MgZn3S4 (P3m1), (11-20) surface, 9.6 Å film by RPBE (remark: doubtful: it includes the strain energy of another functional's geometry) -> surface formation energy 0.35 J/m²
cubic NbO (Pm-3m), Bi-for-Nb substitution, substituted fraction x = 1/12 by PET-OMAD-S (machine-learned potential) -> ΔE_sub 4.27 eV
Ge2STe (Cm), (010) surface, 6.0 Å film by HSE03 (remark: doubtful: the cells may differ in a second way, such as a distortion that only some of them made, so their differences needn't come from the stated change) -> computed energy band gap 0.85 eV
monoclinic Si4Ge3Sn (Cm), neutral Sn vacancy, 32-site supercell, all Δμ = 0 relative to the elemental phases by PBEsol -> defect formation energy 2.27 eV
cubic NiSi2(111) surface (Fm-3m), 6.2 Å thick film by LDA -> WF 4.70 eV [observed: NiSi2 (Fm-3m): work function = 5.03 eV]
Pt3Al (Pm-3m), (111) surface, 8.9 Å film by PBEsol -> surface formation energy 1.98 J/m²
trigonal In3NAs2(11-20) surface (P3m1), 8.0 Å thick film by LDA -> mean NN distance 2.346 angstrom, film thickness (nucleus to nucleus) 7.079 angstrom, smallest interatomic separation 2.065 angstrom
orthorhombic Sb2O5 (Cmcm) by SevenNet-0 (machine-learned potential) -> average volume per atom 14.3 Å^3/atom [observed: Sb2O5 (C2/c): volume = 11.37 Å³/atom (diffraction)]
fcc Fe (Fm-3m) by PBE (remark: not the ground state) -> DOS at EF 1.402 states/eV per atom, average band velocity magnitude at EF 3.913 10⁵ m/s, spin polarization ratio near the Fermi energy 14.89 %, maximum atom-resolved spin moment 1.036 μ_B [observed: ordered moment = 0.7 μB (fcc, for Fe, metastable fcc phase)]
monoclinic HfTiS4(010) surface (Pc), 6.0 Å thick film by PBEsol -> WF 5.51 eV
rhombohedral Sn3SSe5 (R3), two-dimensional (2D) nanosheet, 2L by PBE+rVV10L -> computed energy band gap 0.73 eV [observed: bulk Sn3SSe5 (alloy, P-3m1): optical gap = 1.41 eV (300 K, piezoreflectance)]
orthorhombic MoGeSi(010) surface (Fdd2), 11.0 Å thick film by r2SCAN -> WF 4.31 eV
Fe5CuPd2N2 (I4/mmm) by PBE -> crystallographic density Dx 8.384 g/cm3, mean NN distance 2.089 angstrom, length of lattice vector a 5.441 angstrom, unit-cell parameter c 7.809 angstrom, mean separation ⟨d⟩ between copper and its 2 closest neighbors 1.981 angstrom, mean separation ⟨d⟩ between iron and its 2 closest neighbors 1.924 angstrom
tetragonal TiRhCoAl (P4mm), neutral Al vacancy, supercell of 32 atoms by vdW-DF2 -> DOS within ~0.4 eV of EF 0.567 states/eV per atom
In8Te4Se3S, two-dimensional (2D) nanosheet by r2SCAN (remark: doubtful: it includes the strain energy of another functional's geometry) -> mixing energy relative to isostructural In2TeSe and In2TeS sheets -0.346 meV atom⁻¹
CoPt2Al2 (Imm2) by EAM (force field) -> average volume per atom 14.5 Å^3/atom
tetragonal Zr2Fe by r2SCAN -> length of lattice vector a 6.224 angstrom, unit-cell parameter c 5.749 angstrom, crystallographic density Dx 7.107 g/cm3, mean NN distance 2.697 angstrom, smallest interatomic separation 2.697 angstrom [observed: a = 6.369, c = 5.591 Å (powder X-ray diffraction)]
beta-CoGa(110) surface, 12.2 Å thick film by PBEsol -> WF 4.93 eV
cubic Ta (Im-3m) by LAK -> DOS within ~0.4 eV of EF 1.202 states/eV per atom, Drude ħω_p (rms average over x, y and z) 8.454 eV, direction-averaged ρλ 4.623 10⁻¹⁶ Ω m² [observed: plasma energy = 6.2 eV]
MgCdZn2S4 (P3m1) by PBE+D3(BJ) -> electron effective mass 0.19 m₀
orthorhombic Sr4Pt3AuAs4 (Pmm2), neutral Pt vacancy (site 2 of 3), 24-site supercell, all Δμ = 0 relative to the elemental phases by revTPSS (remark: doubtful: it includes the strain energy of another functional's geometry) -> defect formation energy 0.76 eV
rhombohedral SbGaSe2Te (R3m) by PET-MAD-S 1.6 (machine-learned potential) (remark: doubtful: it includes the strain energy of another functional's geometry) -> E_f -0.32 eV atom⁻¹
monoclinic MgHfTiO5(100) surface (C2/m), 10.0 Å thick film by r2SCAN -> VBM depth below vacuum 7.63 eV
orthorhombic IrPtSi2(100) surface (Pmn2_1), 7.1 Å thick film by WC -> computed energy band gap 0.00 eV
Pt2Pb7Sn (Cm), Sb substituting for Pb (site 5 of 5), 7.14% Sb by PBEsol -> length of lattice vector a 9.505 angstrom, b-axis length 9.356 angstrom, unit-cell parameter c 5.903 angstrom, average nearest-neighbor distance at the 13-coordinate dopant site 3.417 angstrom, volume change per atom -0.574 %
CSn7 (P-43m) by GFN1-xTB (tight binding) -> average volume per atom 28.1 Å^3/atom
orthorhombic SnSiO4 (F222) by rigid-ion Morse (force field) -> average volume per atom 18.2 Å^3/atom
rutile WO2 by PBEsol -> DOS within ~0.4 eV of EF 0.319 states/eV per atom, highest zone-center phonon frequency of the computed cell 735.3 1/cm
monoclinic BiSb3SeSTe4 (Cm) by SevenNet-l3i5+D3(BJ) (machine-learned potential) -> E_f -0.24 eV atom⁻¹
rhombohedral PbSi3C3Sn (R3m), two-dimensional (2D) nanosheet, 1-layer-thick film by rev-vdW-DF2 (remark: doubtful) -> WF 4.80 eV
CuSnO2 (P4mm), sheet, 1 layer by vdW-DF-cx (remark: doubtful) -> WF 4.66 eV
triclinic Hf2Zr2S4TeSe3 (P1) by PBEsol -> mean separation ⟨d⟩ between tellurium and its 2 closest neighbors 2.732 angstrom